Crystal  Symmetry  Case  Theory  Remark  Result  lab value
TaPtIn  F-43m  -  RPA@r2SCAN  -  E_form -0.43 eV atom⁻¹  -
NaZr2BiTe2  R-3m  -  MACE-MPA-0 (machine-learned potential)  -  atomic volume 28.2 Å3/atom  -
tetradymite-type Bi2Te2Se  R-3m  +1.8% shear strain between [11-20] and [1-100]  r2SCAN+D3(BJ)  -  strain-induced change in total energy 0.937 meV/atom; shear stress 0.506 GPa  -
rhombohedral ZnHg₃PbTe₅  No. 160  -  PBE0  -  atomic volume 36.2 Å3/atom  -
cubic OsSi₂  No. 225  at the lattice parameters of FeSi₂  MACE-MPA-0 (machine-learned potential)  without LO-TO splitting  highest optical phonon frequency at Γ 421 cm-1  -
cubic GaRuBa₂O₆  No. 225  -  LDA  not the ground state  highest spin moment of any atom 1.473 μ_B  -
orthorhombic SnSi₃  No. 44  uniaxial strain ∥ [001]: +1.6%, transverse dimensions constant  GFN1-xTB (tight binding)  -  strain-induced change in total energy 2.401 meV/atom; uniaxial normal stress (compression negative) 1.963 GPa  -
cubic LaAlO3  Pm-3m  -  r2SCAN  -  unit-cell edge length a 3.787 Å; density ρ 6.539 g/cc; mean distance to the closest neighbouring atom 2.050 Å  a = 3.792 Å (cubic, cubic cell); LaAlO3 (perovskite, R-3c): density 6.532 g/cm³ (from unit-cell volume)
trigonal CdMg₂O₃  No. 164  6 GPa  PBEsol  -  theoretical minimum direct band gap 2.350 eV  -
RbGaC2O6  R-3  -  PBEsol  -  E_form -1.71 eV atom⁻¹  -
tetragonal AlPt₂Ta  No. 123  -  PET-OMat-S (machine-learned potential)  -  atomic volume 15.5 Å3/atom  -
orthorhombic C₃Ge₂Si  No. 44  -  PET-MAD-S 1.6 (machine-learned potential)  -  wavenumber of the lowest-lying optical phonon at the Brillouin zone centre (negative if imaginary) 185.6 cm-1; directionally averaged lattice thermal conductivity κ_L at 300 K 122.3 W/m·K; κ_l,avg (300 K, no isotope scattering) 156.3 W/m·K  -
tetragonal AgBaSeF  No. 129  [100] axis strained uniaxially by +1%  HSE06  -  theoretical bandgap energy 2.21 eV  -
cubic SnMg₄GeO₈  No. 216  -  PBEsol  -  Voigt–Reuss–Hill shear modulus 79.15 GPa; modulus of elasticity (Hill average) 203.4 GPa; largest normal-mode wavenumber at the simulation cell's Brillouin-zone center 749.4 cm-1; mixing energy relative to Mg₂GeO₄ and Mg₂SnO₄ in the Fd3̄m structure 11.91 meV/atom; Voigt-Reuss-Hill Poisson ratio ν_VRH 0.285; v_L (polycrystal) 7.553 km s⁻¹  -
monoclinic Cu₆PtIrRh₄  No. 8  -  PET-OMAD-S (machine-learned potential)  -  Voigt–Reuss–Hill shear modulus 85.26 GPa; modulus of elasticity (Hill average) 226.1 GPa; largest normal-mode wavenumber at the simulation cell's Brillouin-zone center 261.6 cm-1; Voigt-Reuss-Hill Poisson ratio ν_VRH 0.326; v_L (polycrystal) 5.071 km s⁻¹; polycrystalline shear wave velocity 2.576 km s⁻¹  -
tetragonal Al₂InP₂Sb  No. 119  -  LDA  -  theoretical minimum direct band gap 0.928 eV  -
CsKAuP  P21/m  at 2 GPa  r2SCAN+D4  -  wavenumber of the lowest-lying optical phonon at the Brillouin zone centre (negative if imaginary) 42.60 cm-1  -
rhombohedral CuNiIrBa  No. 160  (0001) biaxial strain, ε_∥ = +1.6%, ε_⊥ = 0  PBEsol  without LO-TO splitting  highest optical phonon frequency at Γ 226 cm-1  -
hexagonal InKO₂  No. 194  -1% isotropic strain within the (112̄0) plane  N12  -  strain-induced change in total energy 1.965 meV/atom; ⟨σ_∥⟩ (tension positive) -1.900 GPa  -
hexagonal MoTa₅N₆  No. 174  -  LDA  doubtful  electronic density of states near the Fermi level (within about 0.4 eV) 0.308 states/eV per atom  -
trigonal TiCu₂F₆  No. 162  -  r2SCANh  -  theoretical minimum direct band gap 1.617 eV  -
orthorhombic NiIr₂La₂  No. 71  +4.5% isotropic strain within the (001) plane  HSE06  -  wavenumber of the lowest-lying optical phonon at the Brillouin zone centre (negative if imaginary) 53.70 cm-1  -
Nb5Pt  Cmmm  -  PBEsol  -  density ρ 10.74 g/cc; mean distance to the closest neighbouring atom 2.773 Å; unit-cell edge length a 4.583 Å; length of lattice vector b 13.44 Å; lattice parameter c 3.310 Å; mean Nb-site bond distance (CN = 12) 2.940 Å  -
orthorhombic MnB  No. 63  -  PBEsol  -  atomic volume 8.1 Å3/atom  MnB (Pnma): volume 8.58 Å³/atom (diffraction)
cubic InSr₃O  No. 221  -2% isotropic strain within the (001) plane  r2SCAN  -  density ρ 4.708 g/cc; mean distance to the closest neighbouring atom 2.784 Å; shortest Sr–X distance (X in the first shell) 2.549 Å; longest Sr bond length in the first coordination shell 2.672 Å; out-of-plane strain ε_⊥ for the (001) orientation 2.748 %  -
tetragonal La₄P₃Se  No. 139  -  r2SCAN  -  E_form -1.99 eV atom⁻¹  -
rhombohedral In₂GaNaI₆  No. 148  -  r2SCAN  doubtful  total (electronic + ionic) dielectric constant 17.2  -
L12 PtNi3  Pm-3m  +1.5% biaxial strain in the (001) plane  LDA  -  electronic density of states near the Fermi level (within about 0.2 eV) 1.708 states/eV per atom; ⟨v_F⟩ 2.485 10⁵ m/s; spin polarization near the Fermi level -63.06 %; highest spin moment of any atom 0.712 μ_B  -
orthorhombic NbTaHfC₃  No. 44  -  SevenNet-0 (machine-learned potential)  without LO-TO splitting  highest optical phonon frequency at Γ 568 cm-1  -
rhombohedral Fe₂AgIO₆  No. 146  -  HSE06  -  wavenumber of the lowest-lying optical phonon at the Brillouin zone centre (negative if imaginary) 82.23 cm-1  -
tetragonal BeLiAs  No. 129  +1.5% isotropic strain within the (100) plane  GW (G0W0@PBE)  -  theoretical minimum direct band gap 1.870 eV  -
rhombohedral SnB₂TiS₆  No. 148  +1% isotropic strain within the (0001) plane  HSE06  -  out-of-plane strain ε_⊥ for the (0001) orientation -1.309 %  -